First-principles data

CaCu5-type LaCo5 (space group P6/mmm, no. 191), +1% (0001) biaxial strain by SevenNet-l3i5 (machine-learned potential) → atomic volume 14.7 Å^3/atom; vs lab value: unstrained LaCo5 (P6/mmm): volume = 14.96 Å³/atom (diffraction)
CsNaGe2Br6 (space group Pm, no. 6) by r2SCAN → atomic volume 35.5 Å^3/atom
BAs (space group P63/mmc, no. 194) by LDA → atomic volume 17.6 Å^3/atom; vs lab value: BAs (F-43m): volume = 13.63 Å³/atom (diffraction)
KNi2In9 (space group P6/mmm), +1% biaxial strain in the (11-20) plane by PET-OMat-S (machine-learned potential) → atomic volume 25.2 Å^3/atom; vs lab value: unstrained KNi2In9 (P6/mmm): volume = 23.64 Å³/atom (293 K, diffraction)
zinc-blende GaAs by LDA → atomic volume 22.2 Å^3/atom; vs lab value: volume = 22.59 Å³/atom (diffraction)
Sc2SiGeO7 (space group Cm, no. 8) by MACE-MPA-0+D3(BJ) (machine-learned potential) → atomic volume 12.1 Å^3/atom
Zn4Sn2SiGeO12 (space group R3, no. 146) by SevenNet-0 (machine-learned potential) → atomic volume 10.5 Å^3/atom
Ca3Hf3Cd2C2 (space group P-4m2, no. 115) by r2SCAN → atomic volume 21.2 Å^3/atom
PbCdS2 (space group I4/mcm, no. 140) by r2SCAN → atomic volume 22.8 Å^3/atom
TmEu2Fe6Sn5 (space group Immm) by PBE+U → atomic volume 20.2 Å^3/atom
HfSTe (space group P3m1, no. 156) by r2SCAN+rVV10 → atomic volume 26.5 Å^3/atom
W2TeO9 (space group Cmmm), -2.4% uniaxial strain along [001] by PBEsol → atomic volume 14.6 Å^3/atom
SnPtSe4 (space group C2/m, no. 12) by PBE+D3(BJ) → atomic volume 22.9 Å^3/atom
WMoO6 (space group P4mm) by WC → atomic volume 14.0 Å^3/atom
HfSnS2Se2 (space group Pm, no. 6) by vdW-DF → atomic volume 27.5 Å^3/atom
NbMoN2 (space group P-3m1) by r2SCAN → atomic volume 10.4 Å^3/atom